rhombohedral BaGaF6 in R-3m by r2SCAN meta-GGA -> hyperbolic bandwidth 0.56 eV, mean ε2 over 800–2500 nm (interband only, no Drude term) 2.2
rhombohedral Ac6UO12 in R-3 by r2SCAN meta-GGA -> average volume per atom 18.3 Å3/atom
pure-silica zeolite A (SiO2) by r2SCAN meta-GGA -> average volume per atom 23.5 Å3/atom [experiment: SiO2 (P3121): volume = 12.58 Å³/atom (diffraction)]
KNa2InCl6 in R3 by r²SCAN+rVV10 shifted to the HSE06 gap -> zero-frequency electronic refractive index 1.65, ε_∞ 2.73, refractive index at 589 nm 1.68, birefringence Δn at long wavelengths 0.000, birefringence (λ = 589 nm) 0.000, Abbe's number 40
orthorhombic Ta6W5Rh in Immm by r2SCAN meta-GGA -> average volume per atom 16.6 Å3/atom
Mn3TeO8 in C2/m by r²SCAN+U+rVV10 shifted to the HSE06 gap -> refractive index n for 589 nm light polarised at 33° to the c axis 2.45, refractive index for 589 nm light polarised at an angle of 30° to the a-axis 2.46, n(589 nm) at 29° from the b axis 2.83
CsNa(BH4)2 in R-3m by r2SCAN meta-GGA -> electron effective mass 0.83 m_0
orthorhombic BaMnF5 in P2_12_12_1 by HSE06 hybrid DFT -> max abs(m) in Mn atomic spheres 3.27 Bohr magnetons
HfPtSi in F-43m by HSE06 hybrid DFT -> computed VBM–CBM gap 1.69 eV
rhombohedral Fr4NaCl5 in R-3m by r²SCAN+rVV10 -> ⟨V_Bader⟩(Fr) 43.8 Å3, ⟨V_Bader⟩(Na) 11.1 Å3, ⟨V_Bader⟩(Cl) 38.7 Å3
monoclinic Na2Cd3Br8 in C2/m by HSE06 hybrid DFT -> computed min. direct gap 4.08 eV, bandgap calculated with spin–orbit coupling (SOC) 3.88 eV, computed lowest direct bandgap including spin-orbit interaction 3.97 eV
orthorhombic RaDyAgTe3 in Cmcm by r²SCAN+rVV10 -> electron effective mass 0.53 m_0